Calculated properties

SevenNet-0 (machine-learned potential) run on zinc-blende AlAs, +3% uniaxial strain along [001] (remark: without LO-TO splitting) finished: highest zone-center phonon frequency = 287 cm-1; vs experimental value: unstrained AlAs (zinc blende, F-43m): highest zone-centre phonon = 363 cm⁻¹ (Raman)
PET-OMat-S (machine-learned potential) run on AlIn2PSb2 (space group I-4m2) (remark: without LO-TO splitting) finished: highest zone-center phonon frequency = 313 cm-1